We ran hybrid DFT (HSE06) on B-Ta$_{2}$O$_{5}$ (space group C2/c) and found that its lattice constant a is 12.81 Å, its lattice constant b is 4.874 Å, its lattice constant c is 5.539 Å, its density is 8.726 g/cm³, its mean distance to the nearest neighbour is 1.887 Å and its β of the conventional cell is 103.5 °. As measured, Ta2O5 (C2/c) has a = 12.785, b = 4.854, c = 5.528 Å (X-ray powder diffraction, on the paper's own axes). As measured, Ta2O5 (tetragonal (high)) has a density of 8.5 g/cm³.

We ran DFT (r2SCAN) on w-BN (-1.5% uniaxial strain along [11-20]) and found that its lattice constant a is 2.541 Å, its lattice constant c is 4.215 Å, its density is 3.528 g/cm³, its mean distance to the nearest neighbour is 1.549 Å, its shortest distance from N to its first shell of neighbours is 1.549 Å and its longest distance from N to its first shell of neighbours is 1.578 Å. Experimentally, unstrained BN (wurtzite, P63mc) has a = 2.55 Å (300 K) and a density of 3.454 g/cm³ (calculated from X-ray data).

We ran DFT (r2SCAN) on ScCo2Sn (space group Fm-3m) (at 10 GPa) and found that its lattice constant a is 6.053 Å, its density is 8.431 g/cm³, its mean distance to the nearest neighbour is 2.621 Å, its shortest distance from Sc to its first shell of neighbours is 2.621 Å, its longest distance from Sc to its first shell of neighbours is 2.621 Å and its change in volume is -5.957 %. Experiment gives ScCo2Sn (Fm-3m) at ambient pressure a = 6.19 Å (298 K).

We ran DFT (r2SCAN) on L12 Ni3Sn (space group Pm-3m) and found that its lattice constant a is 3.688 Å, its density is 9.757 g/cm³ and its mean distance to the nearest neighbour is 2.608 Å. When it is measured, a = 3.735 Å (diffraction).

We ran DFT (r2SCAN) on hexagonal close-packed Ru (+2% uniaxial strain along [1-100]) and found that its lattice constant a is 2.739 Å, its lattice constant c is 4.249 Å, its density is 12.31 g/cm³, its mean distance to the nearest neighbour is 2.639 Å, its shortest distance from Ru to its first shell of neighbours is 2.639 Å and its longest distance from Ru to its first shell of neighbours is 2.739 Å. When unstrained Ru (hcp, P63/mmc) is measured, a = 2.71, c = 4.28 Å (298 K). When unstrained Ru (hexagonal, P63/mmc) is measured, the density is 12.1 g/cm³ (293 K).

When Au$_{2}$Cu$_{3}$In (space group P$\bar{6}$2m) is calculated with DFT (r2SCAN), the lattice constant a is 4.940 Å, the lattice constant c is 4.353 Å, the density is 12.62 g/cm³ and the mean distance to the nearest neighbour is 2.724 Å.

When Al$_{5}$N$_{2}$P$_{2}$Sb (space group R3m) (+1.5% uniaxial strain along [11-20]) is calculated with DFT (r2SCAN), the lattice constant a is 3.594 Å, the lattice constant c is 46.29 Å, the density is 3.300 g/cm³, the mean distance to the nearest neighbour is 2.113 Å, the shortest distance from Al to its first shell of neighbours is 1.860 Å and the longest distance from Al to its first shell of neighbours is 2.355 Å.

We ran DFT (r2SCAN) on KZn2BO3Cl2 (space group R32) and found that its lattice constant a is 4.948 Å, its lattice constant c is 26.38 Å, its density is 2.667 g/cm³ and its mean distance to the nearest neighbour is 1.897 Å. Experimentally, it has a = 4.962, c = 26.386 Å (293 K, X-ray diffraction).

When C40 CrSi$_{2}$ (-2.4% uniaxial strain along [0001]) is calculated with DFT (r2SCAN), the lattice constant a is 4.390 Å, the lattice constant c is 6.165 Å, the density is 5.236 g/cm³, the mean distance to the nearest neighbour is 2.414 Å, the shortest distance from Cr to its first shell of neighbours is 2.415 Å and the longest distance from Cr to its first shell of neighbours is 2.537 Å. In experiments on unstrained CrSi2 (P6222), the density is 4.98 g/cm³ (300 K). In experiments on unstrained CrSi2 (hexagonal, P6222), a = 4.428, c = 6.363 Å.

We ran DFT (r2SCAN) on ZrRu2Si (space group Fm-3m) (at 1.5 GPa) and found that its lattice constant a is 6.167 Å, its density is 9.101 g/cm³, its mean distance to the nearest neighbour is 2.671 Å, its shortest distance from Ru to its first shell of neighbours is 2.671 Å, its longest distance from Ru to its first shell of neighbours is 2.671 Å and its change in volume is -0.620 %.

When Zr$_{2}$As (space group I4/mmm) (+2% uniaxial strain along [001]) is calculated with DFT (r2SCAN), the lattice constant a is 3.924 Å, the lattice constant c is 15.53 Å, the density is 7.150 g/cm³, the mean distance to the nearest neighbour is 2.811 Å, the shortest distance from Zr to its first shell of neighbours is 2.775 Å and the longest distance from Zr to its first shell of neighbours is 2.896 Å.

When TaIrRhZn (space group Imm2) is calculated with DFT (r2SCAN), the lattice constant a is 4.097 Å, the lattice constant b is 4.101 Å, the lattice constant c is 6.984 Å, the density is 15.32 g/cm³, the mean distance to the nearest neighbour is 2.692 Å and the mean distance from Ta to its 12 nearest neighbours is 2.761 Å.